First-principles data

formula, space group, system, method, remark, mean atomic volume [Å³ per atom], observed
rutile RuO2, -, -, CHGNet 0.3.0 (machine-learned potential), -, 10.8, volume = 10.45 Å³/atom (diffraction)
rhombohedral perovskite NbKO3, -, -, hybrid DFT (HSE06), -, 12.9, NbKO3 (P4mm): volume = 12.98 Å³/atom (diffraction)
LaMg3, "I4/mmm, tetragonal", -, r²SCAN+SOC, -, 27.3, LaMg3 (Fm-3m): volume = 26.16 Å³/atom (diffraction)
MgLu2SnO6, R-3, -, SevenNet-0 (machine-learned potential), -, 12.8, -
In2Ca3As4, "C2/m, monoclinic", -, r²SCAN+D3(BJ), -, 27.3, -
PdMn4, "I4/mmm, tetragonal", -, PET-OMat-S (machine-learned potential), not the ground state, 11.9, -
Pd4ZrMg3, "P4/mmm, tetragonal", -, PET-OMat-S (machine-learned potential), -, 16.8, -
Au3RhHf2, "P4mm, tetragonal", uniaxial strain ε = -0.5% along [110], DFT-LDA, -, 17.0, -